{"formula": "CaCO3 (calcium carbonate)", "sg": "Pnma", "case": "+1.6% (001) biaxial strain, out-of-plane dimension fixed", "xc": "r²SCAN", "mean distance to the nearest neighbour [Å]": 1.512, "shortest distance from C to its first shell of neighbours [Å]": 1.285, "longest distance from C to its first shell of neighbours [Å]": 1.298}
{"formula": "Ta2O5 (tantalum(V) oxide)", "sg": "Pmmn", "case": "+1% (100) biaxial strain, out-of-plane dimension fixed", "xc": "PBEsol", "mean distance to the nearest neighbour [Å]": 1.919, "shortest distance from O to its first shell of neighbours [Å]": 1.881, "longest distance from O to its first shell of neighbours [Å]": 2.216}
{"formula": "ordered InSe0.5S0.5", "case": "free-standing 2D crystal, both in-plane lattice constants changed by +1.5%", "xc": "PBE", "mean distance to the nearest neighbour [Å]": 2.626, "height between the outermost atoms [Å]": 5.213, "shortest distance from S to its first shell of neighbours [Å]": 2.582, "longest distance from S to its first shell of neighbours [Å]": 2.582}
{"formula": "Sc2InAlN4", "sg": "P4/mmm", "case": "-1.5% [001] uniaxial strain, lateral dimensions fixed", "xc": "PBEsol", "mean distance to the nearest neighbour [Å]": 2.088, "shortest distance from In to its first shell of neighbours [Å]": 2.223, "longest distance from In to its first shell of neighbours [Å]": 2.376}
{"formula": "GeSe (germanium monoselenide)", "case": "free-standing 2D crystal", "xc": "PBEsol", "mean distance to the nearest neighbour [Å]": 2.505, "height between the outermost atoms [Å]": 2.641, "lattice constant a [Å]": 3.943, "lattice constant b [Å]": 4.069, "mean distance from the Se site to its 3 nearest neighbours [Å]": 2.612}
{"formula": "Li2SbNbO6", "sg": "R-3", "case": "+2% [11-20] uniaxial strain, lateral dimensions fixed", "xc": "PBEsol", "mean distance to the nearest neighbour [Å]": 1.984, "shortest distance from Nb to its first shell of neighbours [Å]": 1.978, "longest distance from Nb to its first shell of neighbours [Å]": 1.992}
{"formula": "Hf2Si2SO7", "sg": "Cm", "case": "+5.4% shear strain between [100] and [010]", "xc": "r²SCAN", "mean distance to the nearest neighbour [Å]": 1.740, "shortest distance from Si to its first shell of neighbours [Å]": 1.615, "longest distance from Si to its first shell of neighbours [Å]": 1.672}
{"formula": "Ag4PbP10", "sg": "R3m", "case": "cell parameters taken from Cu4PbP10", "xc": "PBEsol", "mean distance to the nearest neighbour [Å]": 2.233, "mean distance from the Ag site to its first shell of neighbours [Å]": 2.384}
{"formula": "GdIn", "sg": "Pm-3m", "case": "on the lattice of CaIn", "xc": "PBEsol", "mean distance to the nearest neighbour [Å]": 3.288, "mean distance from the Gd site to its 8 nearest neighbours [Å]": 3.288}
{"formula": "YScAlN3", "sg": "P3m1", "case": "cell parameters taken from YScGaN3", "xc": "PBEsol", "mean distance to the nearest neighbour [Å]": 2.235, "mean distance from the Al site to its 6 nearest neighbours [Å]": 2.176}
{"formula": "tetragonal Zr2Fe", "case": "+1.5% [100] uniaxial strain, lateral dimensions fixed", "xc": "r²SCAN", "mean distance to the nearest neighbour [Å]": 2.700, "shortest distance from Zr to its first shell of neighbours [Å]": 2.700, "longest distance from Zr to its first shell of neighbours [Å]": 2.725}
{"formula": "Mg4HfSiO8", "sg": "C2/m", "case": "+2% uniaxial strain along [010], other dimensions held", "xc": "PBE", "mean distance to the nearest neighbour [Å]": 1.922, "shortest distance from O to its first shell of neighbours [Å]": 1.795, "longest distance from O to its first shell of neighbours [Å]": 2.140}
{"formula": "PtGaAl", "sg": "R-3m", "case": "on the lattice of AuGaAl", "xc": "PBEsol", "mean distance to the nearest neighbour [Å]": 2.591, "mean distance from the Pt site to its 8 nearest neighbours [Å]": 2.615}
{"formula": "Hg3SSeTe", "sg": "P3m1", "case": "+1.6% biaxial strain in the (0001) plane, other dimensions held", "xc": "PBE", "mean distance to the nearest neighbour [Å]": 2.707, "shortest distance from Te to its first shell of neighbours [Å]": 2.849, "longest distance from Te to its first shell of neighbours [Å]": 2.882}
{"formula": "rock-salt cadmium(II) oxide", "xc": "PBE", "mean distance to the nearest neighbour [Å]": 2.391, "lattice constant a [Å]": 4.783, "mean distance from the Cd site to its 6 nearest neighbours [Å]": 2.391, "lab value": "a = 4.696 Å (diffraction)"}
{"formula": "Ni3InN", "sg": "Pm-3m", "xc": "PBEsol", "mean distance to the nearest neighbour [Å]": 2.068, "lattice constant a [Å]": 3.819, "mean distance from the Ni site to its 2 nearest neighbours [Å]": 1.910, "lab value": "a = 3.845 Å (powder diffraction)"}
{"formula": "Sr10As5ClBr4", "sg": "R-3m", "case": "cell parameters taken from Ba10As5ClBr4", "xc": "PBEsol", "mean distance to the nearest neighbour [Å]": 3.249, "mean distance from the Sr site to its 6 nearest neighbours [Å]": 3.351}
{"formula": "MnTi2SnO6", "sg": "R3", "case": "+2% (0001) biaxial strain, out-of-plane dimension fixed", "xc": "PBEsol", "mean distance to the nearest neighbour [Å]": 1.969, "shortest distance from Ti to its first shell of neighbours [Å]": 1.864, "longest distance from Ti to its first shell of neighbours [Å]": 2.135}
{"formula": "NiAs-type nickel bismuthide", "sg": "P63/mmc", "case": "+1.6% (11-20) biaxial strain, out-of-plane dimension fixed", "xc": "PBEsol", "mean distance to the nearest neighbour [Å]": 2.674, "shortest distance from Ni to its first shell of neighbours [Å]": 2.626, "longest distance from Ni to its first shell of neighbours [Å]": 2.735}
{"formula": "ordered Ga0.5Al0.5P", "sg": "P3m1", "case": "cell parameters taken from GaAlAs2", "xc": "r²SCAN", "mean distance to the nearest neighbour [Å]": 2.452, "mean distance from the P site to its 4 nearest neighbours [Å]": 2.456}
{"formula": "AgPt2YO4", "sg": "Immm", "case": "on the lattice of AgPt2BiO4", "xc": "PBEsol", "mean distance to the nearest neighbour [Å]": 2.073, "mean distance from the Y site to its 8 nearest neighbours [Å]": 2.425}
{"formula": "MnFeCo3Ni3", "sg": "P4mm", "case": "+2% uniaxial strain along [110], other dimensions held", "xc": "PBEsol", "mean distance to the nearest neighbour [Å]": 2.453, "shortest distance from Ni to its first shell of neighbours [Å]": 2.462, "longest distance from Ni to its first shell of neighbours [Å]": 2.513}
{"formula": "W3Pt2Al4", "sg": "C222", "case": "cell parameters taken from W3Cu2Al4", "xc": "PBEsol", "mean distance to the nearest neighbour [Å]": 2.604, "mean distance from the Pt site to its 10 nearest neighbours [Å]": 2.686}
{"formula": "Pd (palladium)", "sg": "Fm-3m", "xc": "r²SCAN", "mean distance to the nearest neighbour [Å]": 2.767, "lattice constant a [Å]": 3.913, "mean distance from the Pd site to its 12 nearest neighbours [Å]": 2.767, "lab value": "a = 3.89 Å (fcc, 298 K)"}
{"formula": "rock-salt lithium chloride", "sg": "Fm-3m", "case": "+2% (001) biaxial strain, out-of-plane dimension fixed", "xc": "r²SCAN", "remark": "doubtful", "mean distance to the nearest neighbour [Å]": 2.541, "shortest distance from Li to its first shell of neighbours [Å]": 2.541, "longest distance from Li to its first shell of neighbours [Å]": 2.591}
{"formula": "AgSbHf2O6", "sg": "R3", "case": "cell parameters taken from AgSbTi2O6", "xc": "PBE", "mean distance to the nearest neighbour [Å]": 2.034}
{"formula": "Cd2Hg2SeTe3", "sg": "Cm", "case": "+2.25% shear deformation between [100] and [010]", "xc": "PBE", "mean distance to the nearest neighbour [Å]": 2.791, "shortest distance from Hg to its first shell of neighbours [Å]": 2.770, "longest distance from Hg to its first shell of neighbours [Å]": 2.866}
{"formula": "SrSb2O6 (strontium metaantimonate)", "sg": "P-31m", "case": "cell parameters taken from SrBi2O6", "xc": "PBEsol", "mean distance to the nearest neighbour [Å]": 2.117, "mean distance from the Sb site to its 6 nearest neighbours [Å]": 2.050}
{"formula": "ordered In0.75Ga0.25N", "sg": "Pm", "case": "+2% (010) biaxial strain, out-of-plane dimension fixed", "xc": "PBEsol", "mean distance to the nearest neighbour [Å]": 2.088, "shortest distance from N to its first shell of neighbours [Å]": 1.964, "longest distance from N to its first shell of neighbours [Å]": 2.219}
{"formula": "La2Sc2Si3", "sg": "P-6m2", "case": "on the lattice of La2Y2Si3", "xc": "PBEsol", "mean distance to the nearest neighbour [Å]": 2.747, "mean distance from the Sc site to its first shell of neighbours [Å]": 2.892}
{"formula": "VS2 (vanadium disulfide)", "case": "free-standing 2D crystal, cell parameters taken from WS2", "xc": "PBE", "mean distance to the nearest neighbour [Å]": 2.366, "height between the outermost atoms [Å]": 2.976, "mean distance from the V site to its 6 nearest neighbours [Å]": 2.366}
{"formula": "CdZn3S2Se2", "sg": "P3m1", "case": "-3.6% (0001) biaxial strain, out-of-plane dimension fixed", "xc": "PBE", "mean distance to the nearest neighbour [Å]": 2.388, "shortest distance from Cd to its first shell of neighbours [Å]": 2.500, "longest distance from Cd to its first shell of neighbours [Å]": 2.569}